Calculated properties

Crystal; Symmetry; Case; lab value; Theory; Remark; Result
Mo3Ru3P2; Pm; -; -; optB88-vdW; doubtful: it includes the strain energy of another functional's geometry; energy of formation -0.08 eV per atom
grattarolaite (Fe3PO7); -; +2.4% biaxial strain in the (0001) plane, other dimensions held; -; PBE; "not the ground state; doubtful"; "hole mass (harmonic mean over directions) 2.627 m_e; energy relative to the unstrained cell 10.63 meV/atom"
wurtzite ZnTe; P63mc; -; volume 27.59 Å³/atom (diffraction); MACE-MPA-0+D3(BJ) (machine-learned potential); -; volume 28.7 Å³ per atom
monoclinic HfTiO4; Pc, #7; -2.4% biaxial strain in the (001) plane; -; PBE; -; calculated smallest direct gap 3.118 eV
W2Se3Te; -; atomically thin sheet, +3.2% biaxial strain in its plane; -; r2SCAN+SOC; -; "hole mass (harmonic mean over directions) 0.279 m_e; energy relative to the unstrained cell 27.21 meV/atom; mean in-plane stress, positive in tension 3.959 N/m"
ScInAl2N4; I-4; -; -; LDA; -; energy of formation -1.40 eV per atom
orthorhombic Fe2PdPt3Ni2; Cmmm, #65; -; -; EAM (force field); without LO-TO splitting; top optical phonon 251 cm⁻¹
Cu; -; -0.8% uniaxial strain along [110]; unstrained Cu (Fm-3m): volume 11.81 Å³/atom (diffraction); PET-OMat-S (machine-learned potential); -; volume 11.8 Å³ per atom
cubic Y3InP4; Pm-3m, #221; -; -; LDA; -; bulk modulus 93 GPa
trigonal MgGe2HfO5; P3m1, #156; -; -; rVV10; -; energy of formation -2.11 eV per atom
InGaSe2; -; atomically thin sheet; -; r2SCAN; -; lowest optical phonon at the zone centre (negative if imaginary) 47.68 cm⁻¹
orthorhombic K4Sb3; Cmcm, #63; -; -; PET-OMat-S (machine-learned potential); without LO-TO splitting; top optical phonon 163 cm⁻¹
hexagonal AgIn; P-6m2, #187; -2% uniaxial strain along [11-20]; -; SevenNet-0 (machine-learned potential); -; volume 21.6 Å³ per atom
cubic HfSiO4; F-43m, #216; -; HfSiO4 (I41/amd): volume 10.73 Å³/atom (diffraction); PBE; -; volume 23.4 Å³ per atom
monoclinic TaSi3C4; Cm, #8; -; -; r2SCAN; -; energy of formation 0.44 eV per atom
trigonal TiCrAlC; P3m1, #156; +3% uniaxial strain along [0001], other dimensions held; -; SevenNet-0 (machine-learned potential); -; "energy relative to the unstrained cell 8.535 meV/atom; uniaxial stress, positive in tension 7.133 GPa"